Simulation summary

We ran LDA on AlC2GeMo4 [P-6m2, #187] (+2.4% (10-10) biaxial strain) and found that its calculated band gap is 0.0 eV.
When N2NaV [Fd-3m, #227] is calculated with HSE03, the calculated band gap is 1.1 eV.
When FePO4 (iron phosphate) [I41/a, #88] (at 6 GPa) is calculated with HSE12, the calculated band gap is 4.0 eV.
When BaCuF2O2Sr [Cmcm, #63] is calculated with HSE06, the calculated band gap is 0.0 eV.
When PbSe3SnZn [I4mm, #107] (at 2 GPa) is calculated with PBEsol, the calculated band gap is 0.0 eV.
We ran HSE06+D3 on SeO2 (selenium dioxide) [P212121, #19] (at 2 GPa) and found that its calculated band gap is 4.9 eV.
When CaIn4Ti2 [I4/mmm, #139] is calculated with HSE06, the calculated band gap is 0.0 eV.
When CrFe2Pd [Fm-3m] is calculated with vdW-DF-C09 (remark: not the ground state; doubtful), the calculated band gap is 0.0 eV.
We ran r2SCAN+D4 on 2H-copper aluminum oxide [P63/mmc, #194] (+0.5% (10-10) biaxial strain) and found that its calculated band gap is 2.2 eV.
When Hg2S6SnZn3 [P1, #1] (uniaxial [100] strain of -3.6%, laterally clamped) is calculated with PBEsol, the calculated band gap is 0.4 eV.
When Ga4GeSe7 [P-3m1, #164] is calculated with rev-vdW-DF2, the calculated band gap is 0.0 eV.
Measurements on Cu2MgS4Si (Pmn21) find a band gap of 3.2 eV (powder, UV/Vis/NIR diffuse reflectance). When wurtzite-stannite Cu2MgS4Si is calculated with HSE06, the calculated band gap is 3.1 eV.
When CoMn2TaO6 [P1] is calculated with PBEsol+DMFT, the calculated band gap is 2.2 eV.
We ran PBEsol on Bi2FeO6Pb [R3, #146] (ordered, space group R3, 100% unlike pairs) (remark: doubtful: the gap is so narrow that the bands may be crossed or inverted) and found that its calculated band gap is 0.1 eV.
We ran PBEsol on C2LaZr [R-3m, #166] (using the LaZrN2 cell parameters) and found that its calculated band gap is 0.0 eV.
We ran PBEsol on LiTa8 [I4/mmm, #139] and found that its calculated band gap is 0.0 eV.
We ran GW (G0W0 from r2SCAN) on CdAl4Se7 [C2/c] and found that its calculated band gap is 2.2 eV.
Experimentally, unstrained GeSe (Pnma) has a band gap of 1.0 eV (single crystal, optical absorption). We ran DD-RSH-CAM on α-germanium selenide (ε_[010] = +0.75%, uniaxial) and found that its calculated band gap is 1.3 eV.
When IrNi5 [P-62m, #189] (-0.75% (0001) biaxial strain) is calculated with HSE06, the calculated band gap is 0.0 eV.
When ordered Sc0.25In0.25Al0.5N [Cmmm, #65] (at 3 GPa) is calculated with HSE06, the calculated band gap is 3.2 eV.
When CuMn7O8 [P4/mmm, #123] (using the Mg7CuO8 cell parameters) is calculated with HISS, the calculated band gap is 0.0 eV.
We ran PBEsol on BiKMg2NaSb [Aem2, #39] and found that its calculated band gap is 0.6 eV.
When FNSiSnZn6 [F-43m, #216] is calculated with PBEsol, the calculated band gap is 0.0 eV.
We ran LAK on vacancy-ordered double perovskite Br6Rb2Se [Fm-3m, #225] and found that its calculated band gap is 2.2 eV.